- magnesium nitride [P6_3/mmc], -2.25% biaxial strain in the (0001) plane, other dimensions held: HSE12 theoretical band gap 3.1 eV [experiment: unstrained Mg3N2 (anti-bixbyite, Ia-3): band gap = 2.8 eV]
- dititanium carbide [P-3m1]: AM05 density of states within about 0.2 eV of the Fermi level 0.745 states/eV per atom
- Hf2Ti3VIn2C2 [Fmmm]: DFT-PBEsol density of states within about 0.4 eV of the Fermi level 0.767 states/eV per atom, shear modulus (Hill average) 85.48 GPa, Young's modulus (Hill average) 218.1 GPa, highest zone-centre vibration of the computed cell 657.3 cm⁻¹, Poisson's ratio (Hill average) 0.276, longitudinal speed of sound in a polycrystal 5.664 km/s
- MoCo2 [Immm]: DFT-r2SCAN net magnetic moment 0.8 μB per atom
- Ta3Mo [P4/mmm]: EAM (force field) volume 17 Å³ per atom
- As2BGa3N2 [Cm]: OFR2 density of states within about 0.2 eV of the Fermi level 0.066 states/eV per atom
- Ba2CuNiO4 [C2/m], -1% biaxial strain in the (001) plane: DFT-r2SCAN largest spin moment on one atom 0.563 μB, energy relative to the unstrained cell 1.996 meV/atom, mean in-plane stress, positive in tension -2.037 GPa
- GeNbTi [P-62m]: DFT-PBEsol (remark: without LO-TO splitting) highest zone-center phonon frequency 346 cm⁻¹
- Cs2I6LuNa [Fm-3m]: DFT-r2SCAN (remark: doubtful) hole mass (harmonic mean over directions) 1.021 m_e
- Ca4PoTe3 [Pm-3m]: DFT (LDA) bulk modulus 43 GPa
- InLu3S6 [R3]: SCAN+rVV10 formation energy -1.9 eV per atom
- Ti3PtS4Se2Te2 [P1], on the lattice of Sn3PtS4Se2Te2: rVV10 (remark: doubtful: a control may not isolate what it is meant to, or may not be quite as described) lowest optical phonon at the zone centre (negative if imaginary) 59.42 cm⁻¹
- S2Se2SnW [P-3m1]: rVV10 (remark: without LO-TO splitting) highest zone-center phonon frequency 344 cm⁻¹
- Cu4S6SiSn [Cm], -3.6% biaxial strain in the (001) plane: DFT-r2SCAN energy relative to the unstrained cell 23.44 meV/atom, mean in-plane stress, positive in tension -5.687 GPa
- beta-copper aluminum oxide: MACE-MPA-0 (machine-learned potential) (remark: without LO-TO splitting) highest zone-center phonon frequency 779 cm⁻¹ [experiment: CuAlO2 (delafossite, R-3m): highest zone-centre phonon = 767 cm⁻¹ (powder, Raman spectroscopy)]
- Y2ScCu [P4mm]: DFT-r2SCAN (remark: doubtful) resistivity at 300 K 123 μΩ cm
- BeCuGaS3 [Cm]: revPBE0+SOC theoretical band gap 3.3 eV
- Cu2GaNi2Zr [Imm2], +1% biaxial strain in the (001) plane: DFT-PBEsol volume 13 Å³ per atom
- SiW [P2_13]: DFT-HSE06 (remark: doubtful: it includes the strain energy of another functional's geometry) formation energy -0.2 eV per atom
- Cs2Mg4Se3S [Amm2]: DFT-r2SCAN volume 30 Å³ per atom
- Mg3Zn4S7 [R3m]: DFT-r2SCAN theoretical band gap 2.9 eV
- MgO4Zn3 [P-4m2]: QSGW theoretical band gap 4.5 eV [experiment: Mg0.25Zn0.75O (alloy, wurtzite, P63mc): band gap = 3.8 eV (film, 300 K, optical absorption)]
- Sb2Sc2Se3STe2 [Cm]: HSE06+D3(BJ) formation energy -1.1 eV per atom
- BaAlAu2Zn [I-4m2], on the lattice of BaMgAu2Zn: WC theoretical band gap 0.0 eV